Calculated properties

| formula | space group | system | theory | remark | result | measured |
|---|---|---|---|---|---|---|
| Ga6Se5S | #8 | - | HSE06+D3(BJ) | - | hole effective mass (harmonic mean over directions) 0.302 mₑ; polycrystalline shear modulus in the Voigt-Reuss-Hill approximation 23.45 GPa; VRH-averaged elastic modulus E 58.25 GPa; maximum zone-centre phonon frequency ω_max of the modelled cell 332.4 cm-1; enthalpy of mixing ΔH_mix from the R-3m end members GaS and GaSe 2.535 meV atom⁻¹; Voigt-Reuss-Hill Poisson ratio ν_VRH 0.242 | - |
| AlScIn2N4 | #65 | - | rMS-RPBEl | - | average volume per atom 11.6 Å^3/atom | - |
| ordered ZnSe0.75Te0.25 | #25 | - | rVV10 | without LO-TO splitting | ω_max(Γ) 223 cm-1 | - |
| Mg2PbGeSb4 | #82 | - | DFT (r2SCAN) | - | enthalpy of formation -0.13 eV/atom | - |
| YNiAuZn | R3m | +0.75% biaxial strain in the (0001) plane | DFT-PBEsol | - | average volume per atom 17.9 Å^3/atom | - |
| TaTiWMo | #216 | - | DFT-PBEsol | - | average volume per atom 16.0 Å^3/atom | - |
| CaPd2Sb | #166 | - | PET-OMAD-S (machine-learned potential) | without LO-TO splitting | ω_max(Γ) 205 cm-1 | - |
| TiPtRhZn | I-4m2 | - | DFT-PBEsol | - | ρλ figure of merit for c-axis transport 5.498 10⁻¹⁶ Ω m²; Voigt-Reuss-Hill Poisson ratio ν_VRH 0.323; aggregate compressional wave velocity VP 5.236 km s⁻¹; transverse acoustic velocity vT in polycrystalline form 2.679 km s⁻¹; Debye temperature ΘD from the average sound velocity 370.4 K | - |
| AlGa3Sb2Bi2 | #42 | - | hybrid DFT (HSE06) | - | enthalpy of formation -0.14 eV/atom | - |
| CsBiSTe | #160 | - | DFT (LDA) | - | enthalpy of formation -0.85 eV/atom | - |
| CsLi2Cl2I | P21/m | - | DFT-PBEsol | - | average volume per atom 30.6 Å^3/atom | - |
| cadmium selenate | #31 | - | DFT (r2SCAN) | - | average volume per atom 13.5 Å^3/atom | - |
| CaGeN | #129 | +3% uniaxial strain along [001] | DFT (LDA) | - | N(E) within ~0.2 eV of EF 0.181 states/eV per atom | - |
| HfSe2 | R-3m | at 0.5 GPa | rev-vdW-DF2 | - | average volume per atom 25.1 Å^3/atom | - |
| Rb2MgSiO4 | #121 | - | DFT (r2SCAN) | - | calculated lowest direct band-gap energy E_dir 4.450 eV | - |
| SrMg5 | #191 | - | HISS | - | N(E) within ~0.2 eV of EF 0.527 states/eV per atom; polycrystalline shear modulus in the Voigt-Reuss-Hill approximation 18.30 GPa; VRH-averaged elastic modulus E 45.59 GPa; second-order elastic constant C11 47.25 GPa; second-order elastic constant C12 23.60 GPa; second-order elastic constant C13 15.07 GPa | - |
| ordered Ti0.5Hf0.5O2 | #88 | - | hybrid DFT (HSE06) | doubtful: two programs disagree under PBEsol | cell length c 10.42 Å | - |
| Si5C3 | I-42m | +3% uniaxial strain along [001] | non-SCC DFTB (tight binding) | - | average volume per atom 14.6 Å^3/atom | - |
| Sr4SbBr5 | #12 | - | DFT-PBEsol | - | conduction-band effective mass 0.44 mₑ | - |
| Cs2CuCl | #63 | on the lattice of Cs2AgCl | AM05 | - | calculated VBM–CBM gap 0.00 eV | - |
| YAgO2 | #194 | at 12 GPa | mBJ | - | calculated VBM–CBM gap 3.28 eV | - |
| Cu2SnCl6 | #148 | - | PET-OMat-S+D3(BJ) (machine-learned potential) | - | enthalpy of formation -0.95 eV/atom | - |
| CaF2-type iron disilicide | - | -1% biaxial strain in the (111) plane | HSEsol | - | calculated VBM–CBM gap 0.00 eV | unstrained FeSi2 (beta (orthorhombic), Cmce): band gap = 0.81 eV (single crystal, 4 K, optical transmission) |
| KHg2InSe4 | #23 | - | AM05 | - | calculated VBM–CBM gap 1.42 eV | - |
| SrNiGeN | #129 | - | SevenNet-0 (machine-learned potential) | - | polycrystalline shear modulus in the Voigt-Reuss-Hill approximation 26.01 GPa; VRH-averaged elastic modulus E 69.61 GPa; second-order elastic constant C11 89.25 GPa; second-order elastic constant C12 53.59 GPa; second-order elastic constant C13 63.18 GPa; second-order elastic constant C33 118.4 GPa | - |
| Ca2PF | #59 | +2% biaxial strain in the (001) plane | hybrid DFT (HSE06) | - | lowest optical-branch frequency at the BZ center (negative for an imaginary mode) 90.49 cm-1 | - |
| Ba2VO4 | #139 | +3% biaxial strain in the (100) plane | hybrid DFT (HSE06) | - | average volume per atom 15.7 Å^3/atom | - |
| BaCoCu2O4 | #123 | on the lattice of SrCoCu2O4 | CHGNet 0.3.0 (machine-learned potential) | - | lowest optical-branch frequency at the BZ center (negative for an imaginary mode) 98.16 cm-1 | - |
| InSbS3 | Cmc21 | - | DFT (LDA) | - | calculated VBM–CBM gap 0.43 eV | - |
| VNbGe4 | #12 | - | optB88-vdW | - | N(E) within ~0.2 eV of EF 0.392 states/eV per atom | - |
| HfSc3Co2 | Fmm2 | - | SevenNet-0 (machine-learned potential) | - | compression modulus 73 GPa | - |
| Tl3NbO4 | Imm2 | - | DFT (r2SCAN) | without LO-TO splitting | ω_max(Γ) 825 cm-1 | - |